HSE run on TiRuSi [Pnma], [010] axis strained uniaxially by +2% finished: volume = 14 Å³/atom; vs experiment: unstrained TiRuSi (Ima2): volume 14.16 Å³/atom (diffraction)
GGA-PBEsol run on SnGeSc4Se8 [R3m] finished: energy of formation = -1.2 eV/atom
MACE-MPA-0 (machine-learned potential) run on PbPtO3 [Cmcm] finished: bulk modulus = 83 GPa
GGA-PBEsol run on ZrTi3O8 [Pm], +1.2% uniaxial strain along [010] finished: hole mass (harmonic mean over directions) = 1.478 m_e, energy relative to the unstrained cell = 1.539 meV/atom, uniaxial stress, positive in tension = 3.582 GPa
GW (G0W0@HSE06) run on LiIrSi2O6 [R3] finished: calculated smallest direct gap = 5.666 eV
rev-vdW-DF2 run on Zr3SSe3Te2 [P3m1] finished: volume = 26 Å³/atom
PET-MAD-S 1.6 (machine-learned potential) run on Pb2MoO4 [I4/mmm] (remark: without LO-TO splitting) finished: top optical phonon = 588 cm-1
GGA-PBEsol run on BaHgP [P6_3/mmc] finished: volume = 27 Å³/atom
rVV10 run on NiSnBi [R-3m] finished: energy of formation = 0.0 eV/atom
rMS-RPBEl run on Mg2Zn6S5Se3 [P3m1] (remark: doubtful: it includes the strain energy of another functional's geometry) finished: energy of formation = -0.8 eV/atom
r2SCANh run on K2MnSe2 [Ibam] (remark: not the ground state) finished: net moment = 1.0 μB/atom
GGA-PBEsol run on TlLaIn2Cl6 [R3] (remark: doubtful) finished: mean electron mass = 2.43 m_e
HSEsol run on YNb2Al4 [I4/mmm] finished: calculated band gap = 0.0 eV
r²SCAN run on Ba3CaLa2N4 [Pm], at p = 3 GPa finished: density of states within about 0.2 eV of the Fermi level = 0.312 states/eV per atom
EAM (force field) run on W2Mo [Cmcm], (001) biaxial strain, ε = +0.8% finished: volume = 16 Å³/atom
HSE run on CsYbBr3 [Pm-3m] (remark: doubtful: two programs disagree under PBEsol; 4f levels left out) finished: calculated band gap = 5.6 eV